formula  space group  system  method  remark  result  experiment
V3Si (trivanadium silicide)  P4/mmm  -  GGA-PBEsol  -  atomic volume 12.8 A^3/atom  V3Si (Pm-3n): volume 13.03 Å³/atom (diffraction)
BaZn2GeGa  I4mm  -  GGA-PBEsol  -  density of states N(E) averaged over approximately EF ± 0.2 eV 0.322 states/eV per atom; isotropic shear modulus μ (Hill approximation) 39.39 GPa; polycrystalline Young's modulus (Hill) 96.65 GPa; elastic constant C11 104.5 GPa; elastic constant C12 29.93 GPa; elastic constant C13 42.80 GPa  -
LiNbRhIn  F-43m  -  GGA-PBEsol  -  wavenumber of the lowest-lying optical phonon at the Brillouin zone centre (negative if imaginary) 181.4 cm^-1; linear birefringence (e-ray index minus o-ray index) 0.000  -
ZnSb2Te  R3m  -  PBEsol+D3  -  formation energy -0.02 eV per atom  -
Zn2GaAl2  I4/mmm  -  GGA-PBEsol  -  atomic volume 17.4 A^3/atom  -
Ti2Cd  I4/mmm  on the lattice of Ti2Zn  HSE06  without LO-TO splitting  top zone-centre optical mode 350 cm^-1  -
Mo8SiGe3  P422  -  TM  -  density of states N(E) averaged over approximately EF ± 0.4 eV 0.797 states/eV per atom  -
RbCa3ZnPAs2  Pmm2  -  PET-OMAD-S (machine-learned potential)  -  wavenumber of the lowest-lying optical phonon at the Brillouin zone centre (negative if imaginary) -57.01 cm^-1  -
Ba2Al7Ge  P-4m2  -  optB88-vdW  -  density of states N(E) averaged over approximately EF ± 0.2 eV 0.242 states/eV per atom  -
Cu2InGaTe4  I-42m  +1% biaxial strain in the (001) plane  HSE06  -  theoretical bandgap 0.75 eV  Cu2InGaTe4 (alloy, I-42d): band gap 1.27 eV (film, optical absorption)
HfGeN2O  I4mm  on the lattice of HfZrN2O  SCAN+rVV10  -  density of states N(E) averaged over approximately EF ± 0.2 eV 0.063 states/eV per atom  -
InAlP2  I-42d  +3% biaxial strain in the (001) plane, other dimensions held  rVV10  -  strain energy 19.38 meV atom⁻¹; mean in-plane stress σ∥ (positive = tensile) 4.109 GPa  -